[DFT-r2SCAN] Ca3Fe2O6 [No. 167]: calculated density = 4.363 g/cc, mean distance to the closest neighbouring atom = 2.050 angstrom, length of lattice vector a = 9.099 angstrom, c = 10.44 angstrom, ⟨dNN⟩ (Fe site, 6-fold coordination) = 1.998 angstrom
[DFT-r2SCAN] WPt3 [Pm-3n]: calculated density = 20.41 g/cc, mean distance to the closest neighbouring atom = 2.575 angstrom, length of lattice vector a = 5.002 angstrom, ⟨dNN⟩ (Pt site, 14-fold coordination) = 2.906 angstrom
[DFT-r2SCAN] Al3Ge3Ir2Rh4 [No. 47]: calculated density = 10.98 g/cc, mean distance to the closest neighbouring atom = 2.622 angstrom, length of lattice vector a = 2.893 angstrom, lattice constant b = 5.779 angstrom, c = 9.903 angstrom, ⟨dNN⟩ (Ge site, 8-fold coordination) = 2.629 angstrom
[DFT-r2SCAN] AgCu4PtSn2 [No. 25]: calculated density = 10.82 g/cc, mean distance to the closest neighbouring atom = 2.696 angstrom, length of lattice vector a = 4.429 angstrom, lattice constant b = 5.668 angstrom, c = 4.858 angstrom, ⟨dNN⟩ (Pt site, 12-fold coordination) = 2.776 angstrom
[DFT-r2SCAN] Ag2Ta3 [No. 139]: calculated density = 14.36 g/cc, mean distance to the closest neighbouring atom = 2.811 angstrom, length of lattice vector a = 3.358 angstrom, c = 15.56 angstrom, ⟨dNN⟩ (Ag site, 14-fold coordination) = 3.028 angstrom
[DFT-r2SCAN] Ag2O4U [No. 65]: calculated density = 7.416 g/cc, mean distance to the closest neighbouring atom = 2.166 angstrom, length of lattice vector a = 6.087 angstrom, lattice constant b = 10.98 angstrom, c = 3.468 angstrom, ⟨dNN⟩ (Ag site, 6-fold coordination) = 2.534 angstrom
[DFT-PBEsol] Co2Fe4Pd [No. 107]: calculated density = 9.155 g/cc, mean distance to the closest neighbouring atom = 2.431 angstrom, length of lattice vector a = 2.797 angstrom, c = 20.76 angstrom, ⟨dNN⟩ (Fe site, 12-fold coordination) = 2.561 angstrom
[DFT-PBEsol] Ti8W [No. 139]: calculated density = 6.369 g/cc, mean distance to the closest neighbouring atom = 2.712 angstrom, length of lattice vector a = 9.639 angstrom, c = 3.181 angstrom, average Ti-site bond length (first coordination sphere) = 2.907 angstrom
[DFT-r2SCAN] Zr2ScNi3 [Immm]: calculated density = 6.870 g/cc, mean distance to the closest neighbouring atom = 2.626 angstrom, length of lattice vector a = 3.314 angstrom, lattice constant b = 4.127 angstrom, c = 14.26 angstrom, average Ni-site bond length (first coordination sphere) = 2.851 angstrom
[DFT-r2SCAN] Mo4GaSiC2 [P-6m2]: calculated density = 8.020 g/cc, mean distance to the closest neighbouring atom = 2.260 angstrom, length of lattice vector a = 3.094 angstrom, c = 12.63 angstrom, ⟨dNN⟩ (Si site, 6-fold coordination) = 2.593 angstrom
[DFT-r2SCAN] Ni2AgIr4 [Imm2]: calculated density = 17.14 g/cc, mean distance to the closest neighbouring atom = 2.596 angstrom, length of lattice vector a = 2.709 angstrom, lattice constant b = 3.733 angstrom, c = 19.04 angstrom, ⟨dNN⟩ (Ir site, 12-fold coordination) = 2.678 angstrom
[DFT-r2SCAN] Y2CoRu2 [Immm]: calculated density = 7.469 g/cc, mean distance to the closest neighbouring atom = 2.695 angstrom, length of lattice vector a = 4.351 angstrom, lattice constant b = 5.060 angstrom, c = 8.864 angstrom, ⟨dNN⟩ (Co site, 4-fold coordination) = 2.538 angstrom
[DFT-r2SCAN] SeSn3Te2 [No. 164]: calculated density = 6.258 g/cc, mean distance to the closest neighbouring atom = 3.104 angstrom, length of lattice vector a = 4.424 angstrom, c = 10.81 angstrom, average Sn-site bond length (first coordination sphere) = 3.118 angstrom
[DFT-r2SCAN] NiAu2 [I4/mmm]: calculated density = 16.51 g/cc, mean distance to the closest neighbouring atom = 2.637 angstrom
[DFT-r2SCAN] AlMg2Pd [No. 194]: calculated density = 4.200 g/cc, mean distance to the closest neighbouring atom = 2.694 angstrom, length of lattice vector a = 4.395 angstrom, c = 8.602 angstrom, ⟨dNN⟩ (Pd site, 11-fold coordination) = 2.805 angstrom
[DFT-r2SCAN] Br6MnTi [No. 148]: calculated density = 4.446 g/cc, mean distance to the closest neighbouring atom = 2.540 angstrom, length of lattice vector a = 6.523 angstrom, c = 17.70 angstrom, ⟨dNN⟩ (Br site, 2-fold coordination) = 2.598 angstrom
[DFT-r2SCAN] Zr3TiHf2Ge4 [Amm2]: calculated density = 8.605 g/cc, mean distance to the closest neighbouring atom = 2.695 angstrom, length of lattice vector a = 3.683 angstrom, lattice constant b = 10.11 angstrom, c = 10.05 angstrom, ⟨dNN⟩ (Hf site, 4-fold coordination) = 2.792 angstrom
[DFT-r2SCAN] AuNi2Sn [No. 38]: calculated density = 12.14 g/cc, mean distance to the closest neighbouring atom = 2.632 angstrom, length of lattice vector a = 4.277 angstrom, lattice constant b = 5.511 angstrom, c = 10.05 angstrom, ⟨dNN⟩ (Au site, 12-fold coordination) = 2.789 angstrom
[DFT-r2SCAN] AgAuNa2Se2 [No. 187]: calculated density = 6.204 g/cc, mean distance to the closest neighbouring atom = 2.795 angstrom, length of lattice vector a = 4.453 angstrom, c = 7.930 angstrom, ⟨dNN⟩ (Se site, 3-fold coordination) = 2.571 angstrom
[DFT-PBEsol] fergusonite LaNbO4 [No. 15] (remark: doubtful: the cell's symmetry or starting geometry may have kept it from a lower structure): calculated density = 5.926 g/cc, mean distance to the closest neighbouring atom = 1.969 angstrom, length of lattice vector a = 7.580 angstrom, lattice constant b = 11.50 angstrom, c = 5.361 angstrom, conventional unit-cell parameter β = 134.8 deg [lab value: density = 5.906 g/cm³ (monoclinic, powder, X-ray density, XRD unit cell), a = 7.358, b = 11.538, c = 5.213 Å (single crystal, single-crystal X-ray diffraction, on the paper's own axes)]
[r2SCAN+D3(BJ)] NbS6Sn2 [No. 12]: calculated density = 4.334 g/cc, mean distance to the closest neighbouring atom = 2.506 angstrom, length of lattice vector a = 13.34 angstrom, lattice constant b = 3.555 angstrom, c = 8.671 angstrom, conventional unit-cell parameter β = 103.2 deg
[DFT-r2SCAN] O3PbPt [No. 63]: calculated density = 11.39 g/cc, mean distance to the closest neighbouring atom = 2.118 angstrom, length of lattice vector a = 3.233 angstrom, lattice constant b = 10.73 angstrom, c = 7.570 angstrom, ⟨dNN⟩ (Pb site, 8-fold coordination) = 2.622 angstrom
[DFT-r2SCAN] Cd4S3Se2Sn [No. 160]: calculated density = 4.843 g/cc, mean distance to the closest neighbouring atom = 2.605 angstrom, length of lattice vector a = 4.218 angstrom, c = 54.90 angstrom, ⟨dNN⟩ (Sn site, 4-fold coordination) = 2.910 angstrom
[DFT-r2SCAN] C3Si2Sn5 [No. 44]: calculated density = 5.540 g/cc, mean distance to the closest neighbouring atom = 2.248 angstrom, length of lattice vector a = 3.488 angstrom, lattice constant b = 4.091 angstrom, c = 28.82 angstrom, ⟨dNN⟩ (C site, 4-fold coordination) = 2.159 angstrom
[DFT-r2SCAN] Ag2CdPd4 [No. 71]: calculated density = 11.10 g/cc, mean distance to the closest neighbouring atom = 2.797 angstrom, length of lattice vector a = 2.923 angstrom, lattice constant b = 3.815 angstrom, c = 20.23 angstrom, ⟨dNN⟩ (Cd site, 12-fold coordination) = 2.850 angstrom
[DFT-r2SCAN] Co5Ni3Pt2 [No. 156]: calculated density = 12.01 g/cc, mean distance to the closest neighbouring atom = 2.473 angstrom, length of lattice vector a = 2.589 angstrom, c = 20.50 angstrom, ⟨dNN⟩ (Pt site, 12-fold coordination) = 2.630 angstrom
[DFT-PBEsol] HfO3Zn [No. 148]: calculated density = 8.495 g/cc, mean distance to the closest neighbouring atom = 2.028 angstrom, length of lattice vector a = 5.321 angstrom, ⟨dNN⟩ (Hf site, 6-fold coordination) = 2.081 angstrom
[DFT-r2SCAN] AuGa4Pt3 [No. 123]: calculated density = 14.32 g/cc, mean distance to the closest neighbouring atom = 2.702 angstrom, length of lattice vector a = 3.213 angstrom, c = 11.92 angstrom, ⟨dNN⟩ (Ga site, 12-fold coordination) = 2.842 angstrom
[DFT-r2SCAN] ordered PbS0.25Se0.5Te0.25 [No. 67]: calculated density = 7.871 g/cc, mean distance to the closest neighbouring atom = 3.068 angstrom, length of lattice vector a = 8.802 angstrom, lattice constant b = 12.48 angstrom, c = 8.804 angstrom
[HSE06+D3] Mg2S3Sc2Te2 [No. 164]: calculated density = 3.465 g/cc, mean distance to the closest neighbouring atom = 2.549 angstrom, length of lattice vector a = 4.013 angstrom, c = 16.84 angstrom, average Sc-site bond length (first coordination sphere) = 2.347 angstrom
[DFT-r2SCAN] Au5SbS4 [P-1]: calculated density = 9.220 g/cc, mean distance to the closest neighbouring atom = 2.359 angstrom, length of lattice vector a = 4.143 angstrom, lattice constant b = 7.270 angstrom, c = 7.724 angstrom, ⟨dNN⟩ (Sb site, 6-fold coordination) = 2.792 angstrom
[DFT-PBEsol] Li2MgSnTe4 [No. 82]: calculated density = 4.299 g/cc, mean distance to the closest neighbouring atom = 2.731 angstrom, length of lattice vector a = 6.442 angstrom, c = 12.42 angstrom, ⟨dNN⟩ (Sn site, 4-fold coordination) = 2.766 angstrom